Experiment gives MnFeAl2 (alloy, Pm-3m) a saturation moment per atom of 0.4725 μB (5 K, vibrating sample magnetometry). According to DFT-r2SCAN, tetragonal MnFeAl2 in P4/mmm (remark: doubtful: it relaxed to a cell whose proportions differ from the given one's by over 8%) has a magnetization M of 1.35 μ_B/atom.

At the GFN1-xTB (tight binding) level, hexagonal boron nitride (shear strain of +4.5% between the [0001] and [1-100] directions) shows a strain energy Es of 0.018 meV atom⁻¹ and a shear stress component of 0.017 GPa.

Experimentally, RbYS2 (R-3m) at ambient pressure has a volume of 26.95 Å³/atom (302 K, diffraction). According to DFT-PBEsol, rhombohedral RbYS2 in R-3m (at p = 1 GPa) has a volume of 25.9 A^3/atom.

According to DFT-PBEsol, monoclinic VPd in P2/m has an E_f of -0.22 eV per atom.

According to PBEsol+D3(BJ), Sr4MgO5 in I4/mmm has a hole effective mass mh* harmonically averaged over directions of 0.913 m₀.

According to rSCAN, monoclinic Au3AlRh2S6 in C2/m (remark: doubtful: it includes the strain energy of another functional's geometry) has a ΔH_mix relative to AuRhS2 (R-3m) and AuAlS2 (R-3m) of -26.30 meV atom⁻¹.

According to DFT-r2SCAN, LaAgMo2O8 in I-4 (at 5 GPa) has a static k value of 12.7.

At the DFT-PBEsol level, Y5InN6 in P2/m (+1.6% biaxial strain in the (010) plane) shows a volume of 14.4 A^3/atom.

Experimentally, unstrained LaNbO4 (C2/c) has a volume of 13.85 Å³/atom (diffraction). At the r2SCAN+SOC level, LaNbO4 in I41/a (-3% uniaxial strain along [001]) shows a volume of 13.9 A^3/atom.

According to MACE-MPA-0 (machine-learned potential), hexagonal Ti2RhC in P6_3/mmc (remark: without LO-TO splitting) has a highest phonon wavenumber at q = 0 (without LO–TO splitting) of 512 cm-1.

According to PET-MAD-S 1.6 (machine-learned potential), Sc4Zn3Mg in R-3m has a wavenumber of the lowest-lying optical phonon at the Brillouin zone centre (negative if imaginary) of 87.42 cm-1.

According to DFT (LDA), cubic ZrPtZnIn in F-43m has a calculated band gap of 0.00 eV.

At the DFT-r2SCAN level, rhombohedral Lu2BiSbO6 in R3 shows a static k value of 9.7.

According to DFT-PBEsol, SrAgIn in Imm2 (-2.25% biaxial strain in the (001) plane) has a density of states N(E) averaged over approximately EF ± 0.2 eV of 0.619 states/eV per atom, a strain energy Es of 6.135 meV atom⁻¹ and a mean in-plane stress (negative in compression) of -1.531 GPa.

At the HSE06@PBE level, tetragonal aurous chloride in I4_1/amd shows a calculated minimum vertical band gap of 2.355 eV.

According to DFT-HSE06, triclinic SiGeO4 in P1 has a calculated band gap of 6.41 eV.

At the rSCAN level, HfFe5S6 in P-31m (remark: not the ground state; doubtful: the run may have ended in a false, metastable or unconverged electronic or spin state) shows a density of states N(E) averaged over approximately EF ± 0.4 eV of 1.074 states/eV per atom, a near-EF spin polarization of -36.72 % and a maximum site-projected spin moment of 2.974 Bohr magnetons.

According to DFT-HSE06, tetragonal Lu3CoNi2 in P4/mmm has a density of states N(E) averaged over approximately EF ± 0.4 eV of 0.413 states/eV per atom, a near-EF spin polarization of 24.74 % and a maximum site-projected spin moment of 1.571 Bohr magnetons.

According to DFT-PBEsol, tetragonal BaMgAg2Si in I-4m2 (remark: without LO-TO splitting) has a highest phonon wavenumber at q = 0 (without LO–TO splitting) of 230 cm-1.

According to DFT-r2SCAN, tetragonal TiAuZn in P4mm has a density of states N(E) averaged over approximately EF ± 0.2 eV of 0.535 states/eV per atom, a near-EF spin polarization of 18.11 %, a maximum site-projected spin moment of 0.816 Bohr magnetons, a directionally averaged bare plasma frequency of 5.021 eV, an in-plane Drude plasma frequency of 5.538 eV and an intraband plasma frequency ωp (E ∥ c) of 3.781 eV.

According to r2SCAN+rVV10, orthorhombic MgSi2O5 in Cmcm has a volume of 9.4 A^3/atom.

At the PET-MAD-S 1.6 (machine-learned potential) level, orthorhombic Al6P3As2Sb in Pmm2 shows a Debye characteristic temperature from elastic data of 412.5 K.

According to MS-B86bl, monoclinic Hf2ZrIr6Pt3 in C2/m (+1.5% (001) biaxial strain) has a volume of 15.6 A^3/atom.

According to DFT (LDA), tetragonal Cd2SSe in P-4m2 (+3% (110) biaxial strain) has a volume of 25.6 A^3/atom.